Calculated properties

Task: estimate the DFT (LDA) result for wurtzite AlN (P6₃mc, No. 186) (remark: without LO-TO splitting).
Answer: highest zone-center phonon 730 cm-1
As measured, AlN (F-43m) has a highest zone-centre phonon of 646 cm⁻¹ (film, infrared spectroscopic ellipsometry).

Task: estimate the DFT (LDA) result for a two-dimensional crystal of FeCoO₄ (in-plane strain: +1%, biaxial).
Answer: calculated band gap 0.0 eV

Task: estimate the DFT-PBE result for CuPt-ordered InGaAs₂.
Answer: density 5.192 g/cm³, mean distance to the nearest neighbour 2.540 Å, lattice constant a 4.225 Å, lattice constant c 20.76 Å and mean distance from the As site to its 4 nearest neighbours 2.591 Å

Task: estimate the GLLB-SC result for a two-dimensional crystal of In₆Se₅S.
Answer: calculated band gap 3.0 eV